Simulation summary

LiHgBi in F4̄3m, #216; DFT-r2SCAN; cell volume per atom 27 Å3/atom
SrZnSn₂O₆ in P3̄1m, #162; DFT-HSE06; cell volume per atom 15 Å3/atom
Na2LiAuTe2 in Ibam; DFT-r2SCAN; cell volume per atom 29 Å3/atom
GdReH4 in Cmcm; DFT-r2SCAN; cell volume per atom 9 Å3/atom
Li₃GaF₆ in C2/m, #12; DFT-r2SCAN; cell volume per atom 10 Å3/atom [expt.: Li3GaF6 (C2/c): volume 10.22 Å³/atom (293 K, diffraction)]
Re₂O₅ in I4/mmm, #139, without spin polarization; DFT-r2SCAN; cell volume per atom 17 Å3/atom
CaMg₅P₄ in P3̄m1, #164; DFT-HSE06; cell volume per atom 20 Å3/atom
TlMgTa2O6 in R3; DFT-r2SCAN; cell volume per atom 12 Å3/atom